formula & symmetry & system & measured & method & remark & result \\
\hline
Gd3Pt2AuIn3 & P-62m & on the lattice of La3Pt2AuIn3 & - & r2SCAN & - & D(E) averaged from about 0.2 eV below to about 0.2 eV above E_F 0.593 states/eV per atom; spin polarisation of the electronic states near the Fermi level -10.32 %; largest local magnetic moment (spin contribution) 7.200 Bohr magnetons \\
intermetallic CrRh4 & #87 & -3% biaxial strain in the (001) plane & - & r2SCAN & - & unit-cell parameter a 5.815 Å; c 3.921 Å; mass density 11.62 g cm⁻³; average nearest-neighbor distance ⟨d_NN⟩ 2.576 Å; minimum distance from Cr to its nearest neighbors 2.576 Å; d_max from Cr to its first coordination shell 2.698 Å \\
C15 LaNi2 & Fd-3m & - & - & PBEsol & - & D(E) averaged from about 0.2 eV below to about 0.2 eV above E_F 0.597 states/eV per atom \\
ordered Cd0.5Hg1.5PbSiP4 & #5 & - & - & PET-OMAD-S (machine-learned potential) & - & minimum optical phonon frequency ω_min at the Γ point (imaginary modes negative) 31.74 cm⁻¹ \\
SrHOI & C2/m & on the lattice of SrHOBr & - & PBEsol & - & G_H 8.57 GPa; polycrystalline Young's modulus (Hill) 24.21 GPa; Poisson's ratio (Voigt–Reuss–Hill average) 0.412; longitudinal sound velocity v_l (polycrystalline) 3.462 km s⁻¹; transverse acoustic velocity v_T in polycrystalline form 1.342 km s⁻¹ \\
Ti2CuAl & P21/m & - & - & PET-MAD-S 1.6 (machine-learned potential) & without LO-TO splitting & highest Γ-point phonon frequency 338 cm⁻¹ \\
intermetallic MnCr6Al6 & #71 & - & - & LDA (VWN) & doubtful & spin polarisation of the electronic states near the Fermi level 7.02 % \\
B20 chromium monosilicide & - & +3% biaxial strain in the (110) plane, other dimensions held & - & r2SCAN & - & average in-plane stress (tensile positive) 13.76 GPa \\
AsB3InP3 & #8 & - & - & LAK & doubtful: it includes the strain energy of another functional's geometry & heat of formation 0.1 eV atom⁻¹ \\
C5H8F4N2O & #15 & - & a = 10.33, b = 10.607, c = 6.864 Å (93 K, on the paper's own axes) & r2SCAN+D3(BJ) & - & unit-cell parameter a 10.12 Å; b-axis length 10.52 Å; c 6.787 Å; mass density 1.802 g cm⁻³; average nearest-neighbor distance ⟨d_NN⟩ 1.228 Å; β (conventional cell) 106.2 deg \\
Hf2Se4Te2Zr & #12 & - & - & HSE12 & - & calculated band gap E_g 0.6 eV \\
cadmium metagermanate & #62 & on the lattice of CdSnO3 & - & HSE06 & - & calculated band gap E_g 1.4 eV \\
Ag2CoO2Se2Sr2 & #139 & - & - & r2SCAN & doubtful: it includes the strain energy of another functional's geometry & heat of formation -1.5 eV atom⁻¹ \\
CoSc2O (cobalt scandium oxide) & #166 & -3% uniaxial strain along [0001] & - & r2SCAN+rVV10 & - & volume 13 Å³/atom \\
RbMgBiCl6 & P312 & - & - & PBEsol & - & electron band mass 1.20 m₀ \\
ordered RbPbAs0.5P0.5 & #160 & - & - & HSE06 & - & heat of formation -0.3 eV atom⁻¹ \\
Mo3VS8 (molybdenum vanadium sulfide) & #63 & - & - & rVV10 & - & D(E) averaged from about 0.4 eV below to about 0.4 eV above E_F 0.376 states/eV per atom; G_H 32.74 GPa; polycrystalline Young's modulus (Hill) 82.44 GPa; highest Γ-point phonon frequency of the simulation cell 421.7 cm⁻¹; energy relative to the Pmm2 ordering 1.570 meV atom⁻¹; Poisson's ratio (Voigt–Reuss–Hill average) 0.259 \\
double perovskite Ba2CdWO6 & Fm-3m & - & - & LDA+U & - & minimum optical phonon frequency ω_min at the Γ point (imaginary modes negative) -95.84 cm⁻¹ \\
Hg4Se3S & Pm & - & - & HSE06+D3(BJ) & - & photon energy at which the absorption coefficient reaches 10 μm⁻¹ 3.107 eV; index of refraction at 589 nm 3.060; extinction coefficient k at 589 nm 0.001; index of refraction at 193 nm 1.437; extinction coefficient k at 193 nm 2.146 \\
AsBO5Zn & #152 & - & - & MACE-MPA-0 (machine-learned potential) & - & heat of formation -1.7 eV atom⁻¹ \\
TiSnPt2S8 (titanium tin platinum sulfide) & #12 & +0.8% uniaxial strain along [001] & - & r2SCAN & - & d_max from Pt to its first coordination shell 2.410 Å; average strain perpendicular to the loading direction -0.173 % \\
AuScSe2 (gold scandium selenide) & #156 & on the lattice of AgScSe2 & - & HSE06 & - & calculated band gap E_g 1.6 eV \\
TiMo3 & R-3m & - & - & r2SCAN & - & unit-cell parameter a 8.819 Å; c 2.791 Å; mass density 8.895 g cm⁻³; average nearest-neighbor distance ⟨d_NN⟩ 2.711 Å; minimum distance from Mo to its nearest neighbors 2.711 Å; d_max from Mo to its first coordination shell 2.791 Å \\
AGS & #115 & - & AgGaS2 (I-42d): Poisson's ratio 0.37, Debye temperature 255 K (T -> 0 K) & r2SCAN & - & elastic constant C33 101.7 GPa; elastic constant C44 26.53 GPa; Poisson's ratio (Voigt–Reuss–Hill average) 0.355; longitudinal sound velocity v_l (polycrystalline) 4.593 km s⁻¹; transverse acoustic velocity v_T in polycrystalline form 2.175 km s⁻¹; Debye characteristic temperature from elastic data 262.4 K \\